| Crystal | Space group | Case | Functional | Remark | Result | experiment |
|---|---|---|---|---|---|---|
| hexagonal Na3Bi | P63/mmc | (0001) surface, 9.6 Å film | SevenNet-l3i5 (machine-learned potential) | - | γ_surf 0.20 J/m^2 | - |
| covellite CuS | P63/mmc | neutral S vacancy (4-fold site), 36-atom cell | GGA-PBEsol | - | mean outward displacement of first-shell atoms from the defect site -0.509 Å; max. displacement of host atoms 1.024 Å | - |
| Ta2N2SeS | P4mm | - | r2SCAN meta-GGA | - | mean atomic volume 13.4 A^3/atom | - |
| β-Si3N4(0001) slab | - | 4.3-Å-thick slab | DFT-LDA | - | ionisation energy 6.05 eV | - |
| SnSe | - | (110) film, about 11 Å thick | HSE06 hybrid DFT | doubtful: the k-mesh, or the interpolation on it, may be too coarse | vacuum work function 4.19 eV | - |
| trirutile-type MgTa2O6(0 0 1) slab | - | 4.6-Å-thick slab | HSE06@PBE | - | calculated minimum direct energy gap 3.668 eV | MgTa2O6 (P42/mnm): optical gap 4.28 eV (at an unstated temperature, from the absorption edge in transmission, on a single crystal) |
| ε-TaN(10-10) slab | P-62m | 7.5-Å-thick slab | GGA-PBEsol | - | average distance from each atom to its closest neighbor 2.078 Å; geometric slab thickness excluding atomic radii 5.595 Å; shortest interatomic distance 2.045 Å | - |
| InBiSc2Te6 | Pm | - | PBE+D3(BJ) | - | bulk modulus B 35 GPa | - |
| SiO2 | Ima2 | neutral Si vacancy (V_Si), supercell of 36 atoms | revPBE+D3(BJ) | doubtful: the moment doesn't fit the electron count, so bands are partly filled on this k-mesh | calculated largest gap near E_F 4.181 eV; calculated energy of the lowest unoccupied state relative to the highest occupied state 0.000 eV | undoped SiO2 (phase not stated): band gap 9.0 eV (indirect) |
| LiCl | - | (10-10) film, about 14 Å thick, with Br for the outermost Cl | HSE06@PBE | - | EA 1.76 eV | - |
| 3C-SiC(1 1 0) slab | F-43m | slab thickness 7.7 Å, H-passivated | PBE0@PBE | - | EA 2.39 eV | - |
| PbMg2IBr5 | Pm | - | PBE+D3(BJ) | - | formation enthalpy -1.43 eV/atom | - |